According to HSE06 hybrid DFT, a (11-20)-oriented Al5CuNi2 surface in R3m, #160 (5.6 Å thick layer) has a calculated energy band gap of 0.00 eV. According to r2SCAN meta-GGA, ordered HgSn0.5Ge0.5As1.5P0.5 in P1, #1 has a calculated energy band gap of 0.00 eV. At the SOGGA level, MoW2TaP4 in P-6m2, #187 shows a calculated energy band gap of 0.00 eV. At the HSE06 hybrid DFT level, a (11-20) thin film of GaTi6N (roughly 12 angstroms thick, using the ordered phase's crystallographic axes) shows a calculated energy band gap of 0.00 eV. According to vdW-DF2, the (101) surface of Ba5Ca in P4/mmm (13.7 Å film) has a calculated energy band gap of 0.00 eV. According to HSE06 hybrid DFT, a (100) thin film of SnFr2I4 (~9 Å thick, indexed on the ordered crystal's axes, outermost I replaced by Br) has a calculated energy band gap of 1.99 eV. According to r2SCAN+SOC, ScYSe2 in R3m, #160 has a calculated energy band gap of 0.00 eV. According to r2SCAN meta-GGA, Sr2SO5 in C2, #5 has a calculated energy band gap of 1.93 eV. At the HSE06 hybrid DFT level, a (100)-oriented TiSrN2 surface in P4/nmm, #129 (13.5 Å thick layer) shows a calculated energy band gap of 2.36 eV. Measurements on bulk TiSrN2 (P4/nmm) find a band gap of 1.63 eV (polycrystal, optical absorption edge). At the HSE06 hybrid DFT level, a (001)-oriented PtHfGe surface in Pnma, #62 (19.1 Å thick layer) shows a calculated energy band gap of 0.00 eV. According to HSE06 hybrid DFT, Rh5Fe4Mg in P4/mmm, #123 has a calculated energy band gap of 0.00 eV. At the HSE06 hybrid DFT level, the (110) surface of CsVSe3 in C2221 (12.9 Å film) shows a calculated energy band gap of 0.00 eV.